{"compound": "BaLa6Al2ThN6", "space_group": "Amm2", "method": "DFT-r2SCAN", "density [g/cm³]": 6.59, "cohesive energy [eV/atom]": 5.42, "states at Fermi level [per eV per atom]": 0.393}
{"compound": "MgCd2ZnO4", "space_group": "Imma", "method": "DFT-HSE06", "calculated band gap [eV]": 1.94}
{"compound": "BaY3Pt4", "space_group": "Pmmn", "method": "DFT-PBEsol", "density [g/cm³]": 10.60, "energy above competing phases [meV/atom]": 44, "states at Fermi level [per eV per atom]": 0.60}
{"compound": "SrBi2Se4", "space_group": "Imma", "method": "r2SCAN+rVV10", "density [g/cm³]": 6.29, "energy above competing phases [meV/atom]": 63, "cohesive energy [eV/atom]": 3.49}
{"compound": "Ga2S3", "space_group": "P21", "experiment": "Ga2S3 (Cc): bulk modulus = 49 GPa (powder, high-pressure X-ray diffraction data of Lai et al.)", "method": "r2SCAN+rVV10", "bulk modulus [GPa]": 29}
{"compound": "V3O6(AsO4)", "space_group": "P-4m2", "method": "DFT-HSE06", "calculated least direct gap [eV]": 3.03}
{"compound": "RbVO2", "space_group": "R-3m", "method": "DFT-r2SCAN", "bulk modulus [GPa]": 116}
{"compound": "BaSrCoUO6", "space_group": "P-1", "method": "r2SCAN+U, without spin-orbit coupling, over all directions", "remark": "or more", "mean electron effective mass [electron masses]": 50.00}
{"compound": "Sc7As3Se", "space_group": "P3m1", "method": "DFT-r2SCAN", "remark": "the magnetic order is undecided", "largest atomic moment [μB]": 0.26, "magnetisation [T]": 0.05, "size of the spin polarisation at Fermi level [%]": 15, "lead of parallel spins over the best other order [meV per magnetic atom]": 0.0}
{"compound": "FeRuSi2", "space_group": "P21", "method": "DFT-r2SCAN", "density [g/cm³]": 7.21, "energy above competing phases [meV/atom]": 28, "cohesive energy [eV/atom]": 5.53, "states at Fermi level [per eV per atom]": 0.38}
{"compound": "Zr2Ni3Si5", "space_group": "Ibam", "system": "(010) surface, no spin", "method": "DFT-r2SCAN", "work function [eV]": 4.51}
{"compound": "LaSi2N3Cl2", "space_group": "R32", "method": "r2SCAN+U ΔSCF, scaled to measurement", "estimated energy of Ce³⁺'s lowest 4f-5d absorption [eV]": 3.34}